{"compound": "Al3GaN4", "space_group": "Pm-3m", "method": "SCAN", "volume per atom [Å3/atom]": 8.6}
{"compound": "corundum-type Mg₄Ta₂O₉", "system": "+2.4% equibiaxial strain in (11-20), other strain components zero", "method": "r²SCAN+rVV10", "calculated minimum direct band gap [eV]": 4.744}
{"compound": "Mn₂CrFe₃O₈", "space_group": "R-3m, No. 166", "method": "r2SCAN meta-GGA", "net magnetic moment μ [μB/atom]": 0.57, "measured": "MnFe1.5Cr0.5O4 (alloy, spinel, Fd-3m): saturation moment per atom = 0.247 μB (4 K)"}
{"compound": "lutetium (Lu)", "space_group": "P6₃/mmc, No. 194", "system": "biaxially strained by +3% in the (0001) plane", "method": "PBEsol+SOC", "average DOS within approximately ±0.2 eV of the Fermi level [states/eV per atom]": 1.743, "mean Fermi velocity ⟨v_F⟩ [10⁵ m/s]": 2.889}
{"compound": "CdZnS₂", "space_group": "P3m1, No. 156", "method": "DFT (PBEsol)", "hole effective mass m_h* harmonically averaged over directions [m_0]": 0.405}
{"compound": "Ba₂CaTeO₆", "space_group": "Fm-3m, No. 225", "system": "P = 3 GPa", "method": "DFT (PBEsol)", "average ε_∞": 4.021, "minimum optical phonon frequency ω_min at the Γ point (imaginary modes negative) [cm^-1]": -52.35}
{"compound": "InGaSb₂", "space_group": "P3m1, No. 156", "method": "MACE-MPA-0 (machine-learned potential)", "volume per atom [Å3/atom]": 32.9}
{"compound": "cubic sodium selenoantimonate", "space_group": "I-43m, No. 217", "system": "+2% equibiaxial strain in (001), other strain components zero", "method": "DFT (PBEsol)", "average nearest-neighbor distance [Å]": 2.721, "d_min(Sb–first shell) [Å]": 2.503, "maximum first-shell bond length around antimony [Å]": 2.503}
{"compound": "CsVW₂O₉", "space_group": "Cccm, No. 66", "method": "PBE+U", "volume per atom [Å3/atom]": 14.1}
{"compound": "DyFe₂Si₂", "space_group": "I4/mmm, No. 139", "method": "DFT (PBEsol)", "net magnetic moment μ [μB/atom]": 1.06}
{"compound": "Tl₂InI₃", "space_group": "Cmmm, No. 65", "method": "WC", "electron band mass [m_0]": 0.27}
{"compound": "titanium orthosilicate (TiSiO₄)", "space_group": "Imm2, No. 44", "system": "P = 7.5 GPa", "method": "r2SCAN meta-GGA", "remark": "doubtful", "hole effective mass m_h* harmonically averaged over directions [m_0]": 1.795}
{"compound": "Ti8Si7Ge", "space_group": "P2/m", "system": "-1.2% uniaxial strain along [100]", "method": "DFT (PBE)", "cell parameter a [Å]": 4.190, "b-axis lattice constant [Å]": 7.352, "cell length c [Å]": 7.657, "crystallographic density D_x [g cm⁻³]": 4.591, "average nearest-neighbor distance [Å]": 2.640, "d_min(Si–first shell) [Å]": 2.624}
{"compound": "LiSrGaP₂", "space_group": "I-4m2, No. 119", "system": "+2% [110] uniaxial strain", "method": "WC", "remark": "without LO-TO splitting", "highest-frequency Γ mode without LO–TO splitting [cm^-1]": 444}
{"compound": "CrVF₆Cl₂", "space_group": "Fm-3m, No. 225", "method": "PET-OMat-S (machine-learned potential)", "shear modulus (VRH average) [GPa]": 19.49, "isotropic Young's modulus in the Voigt–Reuss–Hill (VRH) scheme [GPa]": 54.96, "elastic tensor component C11 [GPa]": 135.3, "elastic tensor component C12 [GPa]": 84.93, "elastic tensor component C44 [GPa]": 16.40}
{"compound": "HfZrTa₂S₈", "space_group": "P2/m, No. 10", "method": "DFT-LDA", "average DOS within approximately ±0.4 eV of the Fermi level [states/eV per atom]": 0.330}
{"compound": "AgMn₄O₈", "space_group": "R-3m, No. 166", "method": "DFT (PBEsol)", "largest single-site spin moment (m_max) [Bohr magnetons]": 2.607}
{"compound": "BaSrHfZrO6", "space_group": "P42/mmc", "method": "r2SCAN meta-GGA", "remark": "doubtful: it includes the strain energy of another functional's geometry", "energy difference ΔE with respect to the F-43m ordered configuration [meV atom⁻¹]": 0.255}
{"compound": "wurtzite manganese mononitride", "method": "DFT (PBEsol)", "net magnetic moment μ [μB/atom]": 0.65}
{"compound": "cadmium selenide (CdSe)", "space_group": "P3₂21, No. 154", "method": "PBE+D3(BJ)", "K_0 [GPa]": 22, "measured": "CdSe (wurtzite, P63mc): bulk modulus = 53 GPa"}
{"compound": "NbMo", "space_group": "Cmmm, No. 65", "system": "biaxially strained by +3% in the (100) plane", "method": "DFT (PBEsol)", "minimum optical phonon frequency ω_min at the Γ point (imaginary modes negative) [cm^-1]": 183.1}
{"compound": "VNCl", "space_group": "Cmmm, No. 65", "system": "P = 6 GPa", "method": "optB86b-vdW", "net magnetic moment μ [μB/atom]": 0.16}
{"compound": "TaPtSe₂Te₂", "space_group": "P3m1, No. 156", "method": "rev-vdW-DF2", "cell parameter a [Å]": 3.744, "cell length c [Å]": 12.29, "crystallographic density D_x [g cm⁻³]": 8.781, "average nearest-neighbor distance [Å]": 2.641}
{"compound": "zirconium dioxide (ZrO₂)", "space_group": "P4₂/nmc, No. 137", "system": "P = 8 GPa", "method": "BLYP", "volume per atom [Å3/atom]": 11.5, "measured": "ZrO2 (P42/nmc) at ambient pressure: volume = 11.16 Å³/atom (diffraction)"}
{"compound": "RuIr₂Si₆", "space_group": "I4/mmm, No. 139", "method": "DFT (PBEsol)", "crystallographic density D_x [g cm⁻³]": 7.956, "average nearest-neighbor distance [Å]": 2.449, "cell parameter a [Å]": 3.946, "cell length c [Å]": 17.53, "average nearest-neighbor distance at the 8-coordinate Ir site [Å]": 2.459}
{"compound": "CaFeOS", "space_group": "Cmc2₁, No. 36", "system": "biaxially strained by -1.5% in the (001) plane", "method": "vdW-DF-cx", "net magnetic moment μ [μB/atom]": 0.00}
{"compound": "CrTiWN₃", "space_group": "P3m1, No. 156", "method": "PET-OMat-S (machine-learned potential)", "shear modulus (VRH average) [GPa]": 92.41, "isotropic Young's modulus in the Voigt–Reuss–Hill (VRH) scheme [GPa]": 249.2, "elastic tensor component C11 [GPa]": 416.9, "elastic tensor component C12 [GPa]": 182.9, "elastic tensor component C13 [GPa]": 225.5, "elastic tensor component C33 [GPa]": 363.5}
{"compound": "OsIrSe₄", "space_group": "P2/m, No. 10", "system": "P = 3 GPa", "method": "DFT-LDA", "volume per atom [Å3/atom]": 19.0}
{"compound": "Ga₃AlAs₃Sb", "space_group": "P3m1, No. 156", "method": "DFT-LDA", "ΔH_f [eV/atom]": -0.25}
{"compound": "SrMgSe₂", "space_group": "P4/mmm, No. 123", "method": "r²SCAN+rVV10", "volume per atom [Å3/atom]": 26.1}
{"compound": "Mn₂SSe", "space_group": "R-3m, No. 166", "method": "DFT (PBEsol)", "volume per atom [Å3/atom]": 17.1}
{"compound": "hcp Fe", "space_group": "P63/mmc", "method": "DFT (PBEsol)", "minimum optical phonon frequency ω_min at the Γ point (imaginary modes negative) [cm^-1]": 246.4}